DFT results

compound  space group  case  functional  remark  result  expt.
Ge3Si  P3m1  -  revTPSS  doubtful: it includes the strain energy of another functional's geometry  E_form 0.0 eV/atom  -
Na2ZnSi2O6  Fdd2  +2.25% uniaxial strain along [010]  PBE  -  atomic volume 14 Å³ per atom  unstrained Na2ZnSi2O6 (Fdd2): volume 12.87 Å³/atom (diffraction)
NaLaHf2O6  P4/mmm  at 12 GPa  revPBE+U  -  VRH shear modulus G 84.55 GPa; Young's modulus E in the Hill approximation 223.0 GPa; elastic constant C11 377.9 GPa; elastic constant C12 89.29 GPa; elastic constant C13 128.4 GPa  -
Sc2O2S  I4/mmm  -  PBE  -  D_calc 3.592 g/cm3; mean distance to the closest neighbouring atom 2.267 Å; unit cell dimension a 3.571 Å; c-axis length 11.16 Å; average nearest-neighbor distance at the 22-coordinate S site 3.320 Å  -
In3Al5N8  P3m1  -  HSE06@PBE  -  theoretical minimum direct energy gap 1.486 eV  -
ScIn2GaO6  R-3  R-3 order with 100% unlike pairs  SevenNet-0+D3(BJ) (machine-learned potential)  -  vt (polycrystal) 3.165 km s⁻¹; Debye temperature from elastic constants 463.1 K  -
Ba2MgTe3  P-6  -  PBE  -  theoretical band gap Eg 0.9 eV  -
In3GaSe3S  P3m1  -1.5% biaxial strain in the (0001) plane  PBE+D3(BJ)  -  unit cell dimension a 3.858 Å; c-axis length 16.55 Å; D_calc 5.315 g/cm3; mean distance to the closest neighbouring atom 2.568 Å; smallest first-neighbour distance of gallium 2.509 Å; maximum distance from Ga to its first-shell neighbors 2.613 Å  -
Fe2PtNi9  P4/mmm  -2% uniaxial strain along [100]  EAM (force field)  -  atomic volume 11 Å³ per atom  -
SnSiC2  R3m  -  PBE  -  D_calc 5.108 g/cm3; mean distance to the closest neighbouring atom 1.826 Å; unit cell dimension a 3.332 Å; c-axis length 17.32 Å; average nearest-neighbor distance at the 3-coordinate Sn site 2.146 Å  -
Nb3Mo3PtAl  R3  -1% uniaxial strain along [0001]  r²SCAN  -  density of states N(E) averaged over approximately EF ± 0.2 eV 1.146 states/eV per atom  -
stannite-type Cu2FeGeSe4  -  -  HSE06  -  maximum atom-resolved spin moment 3.504 μ_B  -
Zr3SiO8  P4/mmm  -  r²SCAN  -  D_calc 5.782 g/cm3; mean distance to the closest neighbouring atom 2.141 Å; unit cell dimension a 3.511 Å; c-axis length 10.01 Å; average nearest-neighbor distance at the 8-coordinate Si site 2.092 Å  -
zinc-blende BN  -  -1.2% uniaxial strain along [110]  GW (G0W0@PBE)  -  theoretical minimum direct energy gap 10.76 eV  BN (hexagonal (layered), P63/mmc): smallest direct gap 6.42 eV (film, 300 K, photocurrent excitation spectroscopy)
ScVSe2Te2  P-6m2  -  PBE+D3(BJ)  -  atomic volume 24 Å³ per atom  -
In4TeSeS2  -  isolated sheet  r²SCAN  doubtful  ionization potential (IP) 5.9 eV  -